Computed values

Formula	Space group	System	Theory	Remark	Volume [Å³/atom]	lab value
LiBO2	P21/c	-1.5% uniaxial strain along [001]	CHGNet 0.3.0 (machine-learned potential)	doubtful: it relaxed to a cell whose proportions differ from the given one's by over 8%	9.8	unstrained LiBO2 (P21/c): volume = 9.26 Å³/atom (diffraction)
PdAuPb$_4$	I422, #97	+1.2% biaxial strain in the (001) plane	PBE	-	25.9	-
ordered NiGe$_{0.5}$Si$_{0.5}$	P2$_1$, #4	-1% biaxial strain in the (001) plane	PBEsol	-	11.9	-
LiLu4InS8	F-43m	-	PBEsol	-	23.1	-